Formula  Symmetry  Case  Theory  Remark  Result  experimental value
NaAgO4  P2/m  -  SevenNet-l3i5 (machine-learned potential)  -  V/N 13.4 A^3/atom  -
InBP2  R3m  -  PET-OMat-S (machine-learned potential)  -  V/N 18.3 A^3/atom  -
Y3GaN4  P3m1  -  GGA-PBE  doubtful  static dielectric constant 15.1  -
boron monophosphide (BP)  P-6m2  -  r²SCAN+rVV10  -  V/N 16.4 A^3/atom  BP (F-43m): volume = 11.68 Å³/atom (diffraction)
CuCl2  -  sheet, +0.5% biaxial strain in its plane  GGA-PBE  -  E_vac − E_VBM 6.62 eV  -
TaVS5  Pm  -  GGA-PBE  -  unit cell dimension a 4.637 Å; lattice constant b 4.446 Å; c lattice constant 7.626 Å; mass density 4.166 g/cm³; ⟨dNN⟩ 2.330 Å; lattice parameter β (conventional cell) 96.09 degrees  -
InGa2P3  Cm  +2.25% axial strain along [100] at fixed cross-section  GGA-PBEsol  -  ⟨dNN⟩ 2.397 Å; shortest center-to-vertex distance in the Ga coordination polyhedron 2.356 Å; first-shell Ga bond distance (max.) 2.433 Å  -
CuCd4As3  P-6m2  P = 1.5 GPa  GGA-PBEsol  -  unit cell dimension a 4.695 Å; c lattice constant 8.632 Å; mass density 7.436 g/cm³; ⟨dNN⟩ 2.716 Å; shortest center-to-vertex distance in the As coordination polyhedron 2.580 Å; first-shell As bond distance (max.) 3.026 Å  -